Compound  Symmetry  Case  Method  Remark  Computed band-gap energy [eV]  experiment
Cs2CdSn3Se8  P212121  on the r2SCAN+rVV10 structure  G₀W₀@HSE06  -  2.64  band gap 2.16 eV (orthorhombic)
MoSi2-type OsAl2  -  -  HSE06+D3  -  1.00  -
orthorhombic erbium orthoferrite (ErFeO3)  Pnma  -  revPBE  4f levels left out  0.70  ErFeO3 (Pnma): band gap 2.1 eV (nanostructure)
tetragonal Na2ZnGe2Se6  I4/mcm  at the r2SCAN+rVV10 geometry  HSE06  -  2.24  Na2ZnGe2Se6 (tetragonal): band gap 2.36 eV
marcasite-type ruthenium diarsenide  -  -  r2SCAN-L  -  0.49  band gap 0.69 eV (powder, temperature-dependent resistivity)
BaLa2In2Se7  Pbam  on the r2SCAN+rVV10 structure  HSE06 with spin-orbit coupling  -  1.47  -
monoclinic Pr2Te4O11  C2/c  single point on the r2SCAN geometry  HSE06  4f levels left out  4.63  -
double perovskite tricalcium tungstate  -  -  HSE06  -  4.75  band gap 3.6 eV (powder, diffuse reflectance)